## ordered Cd0.875Hg0.125S0.75Se0.25 (space group P3m1, #156)
GGA-PBEsol results
remark: doubtful: the gap is so narrow that the bands may be inverted
CBM effective mass: 0.06 m0

## Na2NiPbO4 (space group P2/m, #10)
r²SCAN results
V/N: 11.9 Å3/atom

## WSn3S5Se3 (space group Cm, #8)
r²SCAN results
computed band gap: 0.00 eV

## Ba2CaTaO6 (space group C2/m), -1% biaxial strain in the (001) plane
MS1 results
V/N: 15.5 Å3/atom

## CoNiAl3 (space group Imm2, #44), under biaxial strain of -1% in the (100) plane
PET-OMat-S (machine-learned potential) results
strain-induced change in total energy: 1.921 meV per atom
half-trace of the in-plane stress tensor (compression negative): -2.354 GPa

## C16H24I4CuN2 (space group C2, #5)
r2SCAN+D3(BJ) results
remark: doubtful
CBM effective mass: 8.25 m0

## Ru2O3 (space group Cmcm, #63)
r²SCAN results
density: 7.930 g/cm³
avg. NN distance rNN: 2.008 Å
lattice parameter a: 3.305 Å
cell parameter along the b axis: 9.056 Å
unit cell dimension c: 7.000 Å
average Ru-site bond length (first coordination sphere): 2.203 Å

## LaInHgS3 (space group Cmcm, #63)
GGA-PBEsol results
V/N: 27.0 Å3/atom

## MgGeO3 ilmenite, uniaxially strained by -1.5% along [1-100]
HSE results
computed smallest direct gap: 6.203 eV
harmonic average of the effective mass of holes over crystal directions: 1.422 m0
strain-induced change in total energy: 2.277 meV per atom
uniaxial tensile stress (negative in compression): -4.835 GPa
experimental value: unstrained MgGeO3 (Pbca): optical gap 5.68 eV (polycrystal, 295 K, diffuse reflectance)

## TlOCl (space group Pmmn, #59)
HSE06+D3(BJ) results
V/N: 20.2 Å3/atom

## FeZn6 (space group Fm-3m), spins ferromagnetic
MS2 results
V/N: 14.1 Å3/atom

## infinite-layer SrCuO2, at 2 gigapascals
SevenNet-l3i5 (machine-learned potential) results
V/N: 13.3 Å3/atom

## Li2BaSiO4 (space group I-42m, #121)
HLE16 results
mean high-frequency relative permittivity: 2.727
isotropically averaged refractive index n(λ → ∞): 1.651
optical anisotropy Δn (ne − no): 0.020

## CoNiFeCu (space group Pmm2, #25)
GGA-PBEsol results
magnetization M: 1.18 μB per atom

## S (space group P2_1/c, #14), under biaxial strain of +2% in the (010) plane
r2SCAN+D3(BJ) results
remark: doubtful
CBM effective mass: 1.76 m0

## Li2CdSTe (space group P3m1, #156), under biaxial strain of +3% in the (0001) plane
DFT-LDA results
CBM effective mass: 0.14 m0

## PbAs (space group C2/m, #12)
r²SCAN results
remark: doubtful: it includes the strain energy of another functional's geometry
E_form: -0.03 eV/atom

## NiGeO3 (space group Cmcm, #63)
HSE results
magnetization M: 0.40 μB per atom

## Sr2CaBr6 (space group C2/m, #12), under uniaxial strain of +1.5% in the [001] direction, other dimensions fixed
r2SCAN+D3(BJ) results
strain-induced change in total energy: 0.740 meV per atom
uniaxial tensile stress (negative in compression): 0.554 GPa

## W2Mo2CrN5 (space group P3m1, #156)
r2SCAN+rVV10 results
computed band gap: 0.00 eV

## Al5P2AsSb2 (space group R3m), R3m order with 21% unlike pairs
r²SCAN results
harmonic average of the effective mass of holes over crystal directions: 0.318 m0
E − E(R3m order, 29% unlike pairs): -0.259 meV per atom

## CaV4O10 (space group Pmm2), spins alternating (100) planes
GGA-PBEsol results
magnetization M: 0.05 μB per atom

## Ge2SeTe, sheet, +1.5% uniaxial strain along a shortest lattice vector
GW (G₀W₀@r2SCAN) results
computed smallest direct gap: 1.162 eV

## BaCuSi2 (space group Cmcm)
PET-OMat-S (machine-learned potential) results
V/N: 21.4 Å3/atom

## FeNi2Te4 (space group C2/m, #12)
PET-OMat-S (machine-learned potential) results
V/N: 20.1 Å3/atom

## YRu2Cd3 (space group P6/mmm), at 20 GPa
r²SCAN results
V/N: 17.5 Å3/atom

## Tl2FeSe2 (space group Ibam, #72)
HSE results
remark: not the ground state
computed band gap: 0.71 eV

## AlAsO4 (space group C222_1, #20), under biaxial strain of -1% in the (001) plane
HSE results
CBM effective mass: 0.52 m0

## Cu4P6N12O (space group I-43m, #217)
r²SCAN results
lattice parameter a: 7.982 Å
density: 4.077 g/cm³
avg. NN distance rNN: 1.707 Å

## Al4N2AsSb (space group P3m1, #156)
PET-OMat-S (machine-learned potential) results
V/N: 16.2 Å3/atom

## ordered Na0.5Li0.5Sn2Cl5 (space group I422, #97)
GGA-PBEsol results
V/N: 24.5 Å3/atom

## In2ZrI6 (space group R-3, #148)
HLE17 results
remark: doubtful
harmonic average of the effective mass of holes over crystal directions: 0.906 m0